DFT results

We ran r2SCAN on TaNbV2C3 [R3m] and found that its cell volume per atom is 11.1 Å³ per atom.
When rhombohedral La-Y-Bi compound LaYBi2 [R-3m, rhombohedral] is calculated with r²SCAN+SOC, the cell volume per atom is 34.0 Å³ per atom.
When polar orthorhombic HfO2 [Pca21, orthorhombic] ((100)-plane biaxial strain: +1%) is calculated with PET-OMAD-S (machine-learned potential), the cell volume per atom is 11.1 Å³ per atom. When unstrained HfO2 (P21/c) is measured, the volume is 11.53 Å³/atom (diffraction).
When tetragonal lanthanum yttrium vanadium oxide (LaYV2O8) [I-4m2, tetragonal] (9 GPa) is calculated with PBEsol, the cell volume per atom is 13.2 Å³ per atom.
When Sn3Ge2Si3 [P3m1] is calculated with GFN1-xTB (tight binding), the cell volume per atom is 26.3 Å³ per atom.
We ran r2SCAN on SrCaCu2Ga2 [P-3m1] and found that its cell volume per atom is 22.0 Å³ per atom.
When tetragonal GaInRbCsO4 [I-4, tetragonal] is calculated with r2SCAN, the cell volume per atom is 18.7 Å³ per atom.
When NaRbKAs [F-43m] is calculated with r2SCAN, the cell volume per atom is 33.7 Å³ per atom.
When YAu [Cmcm] is calculated with vdW-DF-cx, the cell volume per atom is 23.1 Å³ per atom. In the lab, YAu (Pm-3m) shows a volume of 22.54 Å³/atom (diffraction).
We ran HSE12s+SOC on CoNiCuAl2 [P3m1] (remark: doubtful: this method may have relaxed the cell to another structure than the given one) and found that its cell volume per atom is 13.7 Å³ per atom.
We ran HSE06 on monoclinic V-Rh compound VRh [P2/m, monoclinic] ((001)-plane biaxial strain: +2%) and found that its cell volume per atom is 13.5 Å³ per atom. As measured, unstrained VRh (P4/mmm) has a volume of 13.58 Å³/atom (diffraction).
We ran HSE06 on trigonal CdMgSTe [P3m1, trigonal] and found that its cell volume per atom is 29.1 Å³ per atom.
We ran optPBE-vdW on orthorhombic yttrium carbide (Y2C) [Cmcm, orthorhombic] and found that its cell volume per atom is 23.5 Å³ per atom. In experiments on Y2C (R-3m), the volume is 22.71 Å³/atom (diffraction).
When Ca4SeTe3 [Cmmm] is calculated with r2SCAN, the cell volume per atom is 30.9 Å³ per atom.
We ran PBEsol on tetragonal nickel boride (Ni2B) [I4/mcm, tetragonal] (6 GPa) and found that its cell volume per atom is 8.3 Å³ per atom. Experiment gives Ni2B (I4/mcm) at ambient pressure a volume of 8.82 Å³/atom (diffraction).
We ran PBEsol+D3(BJ) on rhombohedral beryllium sulfide (BeS) [R-3m, rhombohedral] and found that its cell volume per atom is 14.6 Å³ per atom.